Calculated properties

formula, space group, system, functional, remark, result, measured
SnSSe, I212121, -, PBE0-1/3, -, calculated widest gap near the Fermi level 3.921 eV; calculated gap between filled and empty levels 3.921 eV, "SnSSe (alloy, P-3m1): band gap 1.59 eV (nanostructure, diffuse reflectance)"
MgP4, P-1, "Te substituting for P (4-fold site), 1 in 24", r2SCAN+rVV10, doubtful: it includes the strain energy of another functional's geometry, substitution energy 1.3 eV, -
TiCsSeS2, "P-1, triclinic", "(110) face, film thickness 3.4 Å", DFT (r2SCAN), doubtful: it includes the strain energy of another functional's geometry, surface energy 0.7 J/m2, -
Co2CaSiGe, "I4mm, tetragonal", "Zn substitutional on Si, 1/5 substitution", r2SCAN+rVV10, -, substitution energy 1.8 eV, -
CsLiPbSe2, -, "(001) film, about 10 Å thick (on the ordered crystal's own axes), with K for the outermost Cs", mTASK, -, ionization energy 4.0 eV, -
B2 GaCo, -, "Mg substitutional on Ga, 1/16 substitution", DFT-PBEsol, -, density of states within about 0.4 eV of the Fermi level 0.579 states/eV per atom, -
post-perovskite MgGeO3, Cmcm, -, hybrid DFT (HSE06), -, energy of formation -2.1 eV/atom, MgGeO3 (phase not stated): formation enthalpy -1208.3 kJ/mol (298 K)
Hf2Nb4C3, C2/m, -, DFT-PBEsol, -, energy of formation -0.6 eV/atom, -
Ir3La2MgGe4, "C222, orthorhombic", -, r2SCAN+SOC, -, density of states within about 0.4 eV of the Fermi level 0.532 states/eV per atom, -
Ni3Mo, "P6_3/mmc, hexagonal", "neutral Ni monovacancy, 24-atom simulation cell", HSEsol, -, density of states within about 0.4 eV of the Fermi level 0.644 states/eV per atom, -
Pt6Y2P, "R-3m, rhombohedral", "(0001) face, film thickness 5.7 Å", hybrid DFT (HSE06), doubtful, work function 4.9 eV, -
MoTi2Mg, "P4/mmm, tetragonal", "(110) face, film thickness 11.4 Å", WC, -, work function 3.8 eV, -
VNbS5, "P2_1/m, monoclinic", -, r2SCAN+D3(BJ), -, density of states within about 0.4 eV of the Fermi level 0.378 states/eV per atom, -
FeMnSi2, "P2_1, monoclinic", "(100) face, film thickness 8.9 Å", DFT-PBEsol, -, density of states within about 0.2 eV of the Fermi level 0.768 states/eV per atom; spin polarisation near the Fermi level -41.15 %; largest spin moment on one atom 2.566 μB, -
MgMn2O8, P-3m1, "sheet, 3 layers", PET-OMat-S+D3(BJ) (machine-learned potential), -, cleavage energy 0.2 J/m2, -
InBi, P-6m2, "(11-20) surface, 15.4 Å film", DFT (LDA), doubtful: it includes the strain energy of another functional's geometry, surface energy 0.4 J/m2, -
SnPtRuSc, "I-4m2, tetragonal", -, PET-OMat-S (machine-learned potential), -, bulk modulus 159 GPa, -
ordered HfS1.5Se0.5, "P-3m1, trigonal", "free-standing 2D crystal, 1 ML", HSEsol, -, electron affinity 5.1 eV, -
Ag2CrBr6, R-3, "sheet, 2 layers", rev-vdW-DF2, -, calculated band gap 0.0 eV, -
CuAg7, "I4/mmm, tetragonal", "neutral O interstitial, 32-atom simulation cell", BEEF-vdW, -, density of states within about 0.4 eV of the Fermi level 0.273 states/eV per atom, -
AuPtTi, "P4/nmm, tetragonal", "(110) face, film thickness 9.5 Å", AM05, -, work function 4.5 eV, -
Co3RbO6, "C2/m, monoclinic", -, DFT (r2SCAN), -, bulk modulus 74 GPa, -
Al3RhRu2, "P-3m1, trigonal", "(10-10) face, film thickness 14.6 Å", WC, doubtful: it includes the strain energy of another functional's geometry, surface energy 3.0 J/m2, -
Sn2PbCaO6, "Amm2, orthorhombic", "neutral Pb on the Sn site, 30-atom simulation cell", hybrid DFT (HSE06), -, mean outward shift of the defect site's first shell of neighbours 0.073 Å; largest shift of a host atom 0.174 Å, -
Mo2WTaS8, "Pm, monoclinic", "neutral Mo monovacancy (site 1 of 2), 24-atom simulation cell", rVV10, -, density of states within about 0.4 eV of the Fermi level 0.463 states/eV per atom, -
Ru2Co2PtAl5, P4mm, "neutral Al vacancy (site 1 of 5), 40-atom cell", r2SCAN+rVV10, doubtful, net spin moment of the cell 1.582 μB, -
RhCo2Al4, R-3m, "(10-11) surface, 10.4 Å film", DFT-PBEsol, -, net moment 0.1 μB/atom, -
Sc4SiAsS2, "P2/m, monoclinic", -, DFT-PBEsol, -, density of states within about 0.4 eV of the Fermi level 0.291 states/eV per atom, -
ordered Ba0.5Sr0.5F, "R-3m, rhombohedral", "(11-20) face, film thickness 6.6 Å", hybrid DFT (HSE06), -, work function 2.1 eV, -
Cu2MoTe4, P-42m, -, r2SCAN+rVV10, -, volume 28 Å³/atom, -
AgBaSbSe3, "P2_1/m, monoclinic", "(010) face, film thickness 8.5 Å", HISS+SOC, -, calculated smallest direct gap 1.935 eV, -
SnSi3C, "R3m, rhombohedral", "neutral Si monovacancy (site 1 of 6), 40-atom simulation cell", optB88-vdW, -, density of states within about 0.4 eV of the Fermi level 0.168 states/eV per atom, -